Al2In2PAs3 (P3m1), -1.2% isotropic strain within the (10-10) plane
functional: HSE06 hybrid DFT
volume: 24.5 Å³ per atom

GaNiP (F-43m)
functional: r2SCAN meta-GGA
volume: 13.9 Å³ per atom

fluorite-type In2Au
functional: CHGNet 0.3.0 (machine-learned potential)
volume: 25.0 Å³ per atom
measured: volume 22.91 Å³/atom (diffraction)

Pt2CuGa (Fmmm)
functional: HSE06 hybrid DFT
volume: 14.0 Å³ per atom

Pd3TeS3Se2 (Cm)
functional: r2SCAN+D3(BJ)+SOC
volume: 19.0 Å³ per atom

Fe3Ge (Pm-3m)
functional: HSE06 hybrid DFT
volume: 12.8 Å³ per atom
measured: Fe3Ge (P63/mmc): volume 12.21 Å³/atom (diffraction)

GeSi11 (P-4m2)
functional: PET-OMat-S (machine-learned potential)
volume: 20.7 Å³ per atom

Sn2InAg (P4/mmm)
functional: r2SCAN+SOC
volume: 24.3 Å³ per atom

Th2NAsO (P3m1), +1.5% isotropic strain within the (0001) plane
functional: r2SCAN meta-GGA
volume: 20.3 Å³ per atom

Zn2HgCdS4 (I-4)
functional: r2SCAN meta-GGA
volume: 22.4 Å³ per atom

Pd3Se2 (R32), at p = 10 GPa
functional: MACE-MPA-0 (machine-learned potential)
volume: 17.3 Å³ per atom

Sb4Se4TeS (P2/m)
functional: MACE-MPA-0+D3(BJ) (machine-learned potential)
volume: 26.6 Å³ per atom

Al3NAs2 (I-4m2), +3% biaxial strain in the (001) plane
functional: r2SCAN meta-GGA
volume: 18.1 Å³ per atom

SnCoGe (F-43m)
functional: r2SCAN-L
volume: 17.3 Å³ per atom

Cl3F (Cmc21), at p = 6 GPa
functional: r2SCAN+D3(BJ)
volume: 18.2 Å³ per atom

GaB2N2As (P3m1)
functional: r2SCAN+rVV10
volume: 11.4 Å³ per atom

chalcopyrite ZnSiP2 (I-42d), +1.6% uniaxial strain along [100]
functional: r2SCAN meta-GGA
volume: 19.0 Å³ per atom

InGa2AlSb4 (Pmm2)
functional: vdW-DF3-opt2
volume: 30.8 Å³ per atom

In6P3As2Sb (P3m1)
functional: PET-MAD-S 1.6 (machine-learned potential)
volume: 28.0 Å³ per atom

Sr2AlNbO6 (I4/m), +1.2% uniaxial strain along [110]
functional: DFT (PBEsol)
volume: 11.8 Å³ per atom

RhIr (P-6m2)
functional: optB88-vdW
volume: 14.4 Å³ per atom

Al4N2PAs (I-4)
functional: SCAN+rVV10
volume: 14.9 Å³ per atom

MgOF (C2/m)
functional: DFT (PBEsol)
volume: 9.9 Å³ per atom

AuHgPd2Sc2 (Amm2)
functional: WC
volume: 17.7 Å³ per atom

AuCaC2 (Amm2)
functional: r2SCAN+rVV10
volume: 14.7 Å³ per atom

calcium titanate-type magnesium aluminate
functional: PET-OMAD-S (machine-learned potential)
volume: 8.6 Å³ per atom
measured: MgAl2O4 (Fd-3m): volume 9.87 Å³/atom (diffraction)

AuIr2La2 (Immm)
functional: PET-OMat-S (machine-learned potential)
volume: 23.0 Å³ per atom

ZnCdSrSi2 (I-4m2)
functional: SevenNet-l3i5 (machine-learned potential)
volume: 21.2 Å³ per atom

Nb3TaP4O4 (Cm)
functional: DFT (PBEsol)
volume: 18.4 Å³ per atom

Zn3SeC3 (P-6m2)
functional: DFT (PBEsol)
volume: 12.7 Å³ per atom

Bi2CuNi (P-3m1)
functional: DFT (PBEsol)
volume: 19.8 Å³ per atom

VW2B4 (Immm)
functional: DFT (PBEsol)
volume: 9.2 Å³ per atom